| compound | symmetry | system | theory | result | experiment |
|---|---|---|---|---|---|
| WGeC<sub>2</sub> | No. 160 | constrained to the WSiC<sub>2</sub> lattice | DFT-r2SCAN | density of states N(E) averaged over approximately E<sub>F</sub> ± 0.2 eV 0.310 states/eV per atom; avg. Fermi velocity v<sub>F</sub> 4.380 10⁵ m/s; direction-averaged Drude plasma frequency 3.982 eV; ab-plane unscreened plasma frequency 4.301 eV; free-carrier plasma energy in the c direction 3.249 eV; product of resistivity and electron mean free path, averaged over directions 14.85 10⁻¹⁶ Ω m² | - |
| TiZr2N3 | P-3m1 | on the lattice of HfZr2N3 | DFT-PBE | density of states N(E) averaged over approximately E<sub>F</sub> ± 0.2 eV 0.377 states/eV per atom | - |
| TaW<sub>2</sub>Nb | No. 47 | constrained to the TaW<sub>2</sub>Mo lattice | DFT-PBE | density of states N(E) averaged over approximately E<sub>F</sub> ± 0.2 eV 0.669 states/eV per atom; avg. Fermi velocity v<sub>F</sub> 6.854 10⁵ m/s | - |
| AlB2-type NbB2 | P6/mmm | at 4 GPa | DFT-PBEsol | density of states N(E) averaged over approximately E<sub>F</sub> ± 0.2 eV 0.333 states/eV per atom; avg. Fermi velocity v<sub>F</sub> 8.364 10⁵ m/s; direction-averaged Drude plasma frequency 8.611 eV; ab-plane unscreened plasma frequency 8.450 eV; free-carrier plasma energy in the c direction 8.923 eV; product of resistivity and electron mean free path, averaged over directions 5.982 10⁻¹⁶ Ω m² | - |
| B2 MgAg | - | - | DFT-r2SCAN | density of states N(E) averaged over approximately E<sub>F</sub> ± 0.2 eV 0.269 states/eV per atom; avg. Fermi velocity v<sub>F</sub> 13.26 10⁵ m/s; direction-averaged Drude plasma frequency 8.615 eV; product of resistivity and electron mean free path, averaged over directions 9.295 10⁻¹⁶ Ω m² | - |
| Zr<sub>3</sub>Hf | No. 221 | - | revPBE | density of states N(E) averaged over approximately E<sub>F</sub> ± 0.2 eV 1.529 states/eV per atom; avg. Fermi velocity v<sub>F</sub> 4.211 10⁵ m/s | - |
| B1 HfN | - | - | optB86b-vdW | density of states N(E) averaged over approximately E<sub>F</sub> ± 0.2 eV 0.306 states/eV per atom; avg. Fermi velocity v<sub>F</sub> 10.83 10⁵ m/s; direction-averaged Drude plasma frequency 9.200 eV; product of resistivity and electron mean free path, averaged over directions 6.593 10⁻¹⁶ Ω m² | HfN (Fm-3m): plasma energy 8.01 eV (film, 295 K, Drude-Lorentz fit to published optical spectra) |
| alpha-Zr | No. 194 | - | DFT-r2SCAN | density of states N(E) averaged over approximately E<sub>F</sub> ± 0.2 eV 0.851 states/eV per atom; avg. Fermi velocity v<sub>F</sub> 3.755 10⁵ m/s; direction-averaged Drude plasma frequency 4.074 eV; ab-plane unscreened plasma frequency 3.945 eV; free-carrier plasma energy in the c direction 4.319 eV; product of resistivity and electron mean free path, averaged over directions 14.51 10⁻¹⁶ Ω m² | - |